When LaCuAuAg in R3m is calculated with r2SCAN+SOC, the formation energy is -0.4 eV/atom.
We ran DFT (PBEsol) on monoclinic Sn3SSe2 in C2/c and found that its computed band gap is 0.0 eV.
When tetragonal lanthanum iron carbide (LaFe2C2) in I4/mmm ((001) in-plane biaxial strain of +1.5%) is calculated with MACE-MPA-0 (machine-learned potential), the lowest optical phonon at the zone centre (negative if imaginary) is 85.32 cm⁻¹.
We ran DFT (PBEsol) on hexagonal barium gold silicide (BaAuSi) in P6_3/mmc and found that its lowest optical phonon at the zone centre (negative if imaginary) is 49.60 cm⁻¹, its resistivity from phonons at 300 K (in the basal plane) is 25.39 μΩ cm, its resistivity from phonons at 300 K (along c) is 179.4 μΩ cm, its electron-phonon coupling constant λ is 0.558 and its electrons' mean free path at 300 K is 4.167 nm.
When hexagonal intermetallic BaNi3Ga2 in P6/mmm is calculated with MACE-MPA-0 (machine-learned potential), the elastic constant C44 is 38.78 GPa, the Poisson's ratio (Hill average) is 0.297, the longitudinal speed of sound in a polycrystal is 4.018 km/s, the transverse speed of sound in a polycrystal is 2.158 km/s and the elastic Debye temperature is 278.3 K.
When LiMgZrAu in F-43m is calculated with DFT (PBEsol), the hole mass (harmonic mean over directions) is 0.260 m_e, the shear modulus (Hill average) is 58.55 GPa, the Young's modulus (Hill average) is 145.5 GPa, the elastic constant C11 is 142.2 GPa and the elastic constant C12 is 70.21 GPa.
When Ca4NAsTe in Cmcm is calculated with vdW-DF3-opt2, the volume is 24 Å³/atom.
We ran DFT-LDA on CuAu-type copper gallium disulfide and found that its lowest optical phonon at the zone centre (negative if imaginary) is 88.61 cm⁻¹.
In experiments on SrTa2O6 (Pnma), the volume is 13.12 Å³/atom (diffraction). We ran DFT (PBEsol) on monoclinic strontium metatantalate in C2/m and found that its volume is 15 Å³/atom.
When tetragonal lithium barium phosphide (Li2BaP2) in I4/mmm is calculated with r2SCAN meta-GGA, the electron effective mass is 0.41 m_e.
We ran SOGGA on rhombohedral potassium lanthanum sulfide in R-3m (-1.5% strain applied along the [1-100] axis) and found that its lowest optical phonon at the zone centre (negative if imaginary) is 96.61 cm⁻¹.
We ran BEEF-vdW on FeCu5Pt2 in I4/mmm (remark: not the ground state) and found that its formation energy is -0.1 eV/atom.
When Al6P5As in P-4m2 (-0.8% uniaxial strain along [001]) is calculated with DFT (PBEsol), the computed band gap is 1.3 eV.
In the lab, La2Si2O7 (P-1) shows a volume of 13.17 Å³/atom (diffraction). When monoclinic lanthanum disilicate in C2/m is calculated with MACE-MPA-0+D3(BJ) (machine-learned potential), the volume is 15 Å³/atom.
We ran HSE06 hybrid DFT on BaCN2 in R-3m (+1% biaxial strain in the (0001) plane) and found that its computed smallest direct gap is 5.038 eV, its energy relative to the unstrained cell is 0.785 meV/atom and its mean in-plane stress, positive in tension is 0.727 GPa.
When Zn2STe in P3m1 (+1% uniaxial strain along [11-20]) is calculated with r2SCAN meta-GGA, the lowest optical phonon at the zone centre (negative if imaginary) is 36.78 cm⁻¹.
As measured, V2O3 (R-3c) has an ordered moment of 1.2 μB (for V). We ran r2SCAN meta-GGA on corundum-type vanadium trioxide in R-3c and found that its density of states within about 0.2 eV of the Fermi level is 0.504 states/eV per atom, its spin polarisation near the Fermi level is 100 % and its largest spin moment on one atom is 1.659 μB.
When tetragonal intermetallic TiPtPd2 in P4/mmm is calculated with DFT (PBEsol), the shear modulus (Hill average) is 113.7 GPa, the Young's modulus (Hill average) is 292.5 GPa, the elastic constant C11 is 338.8 GPa, the elastic constant C12 is 180.5 GPa, the elastic constant C13 is 168.6 GPa and the elastic constant C33 is 343.0 GPa.
We ran DFT (PBEsol) on NbOsRh2 in C2/m and found that its volume is 14 Å³/atom.
We ran TM on orthorhombic intermetallic Ti2AgAl3 in Cmmm ((010) in-plane biaxial strain of +0.75%) and found that its density of states within about 0.2 eV of the Fermi level is 0.493 states/eV per atom, its energy relative to the unstrained cell is 1.015 meV/atom and its mean in-plane stress, positive in tension is 1.534 GPa.
When triclinic ordered Si0.75Ge0.25S1.5Se0.5 in P1 is calculated with HSE06+D3(BJ), the electron effective mass is 0.80 m_e.
We ran PET-OMAD-S (machine-learned potential) on Hg4CdS5 in I-4m2 and found that its lowest optical phonon at the zone centre (negative if imaginary) is 19.29 cm⁻¹, its mean lattice thermal conductivity at 300 K is 0.836 W/(m K), its lattice thermal conductivity across the c axis at 300 K is 0.879 W/(m K) and its mean lattice thermal conductivity at 300 K with a single isotope of each element is 0.839 W/(m K).
We ran HSE03 on cubic calcium aluminum oxide (Ca3AlO) in Pm-3m (-0.5% strain applied along the [110] axis) and found that its computed band gap is 0.0 eV.
We ran HSE06 hybrid DFT on HfInSe2 in R-3m (remark: doubtful: it includes the strain energy of another functional's geometry) and found that its formation energy is -1.1 eV/atom.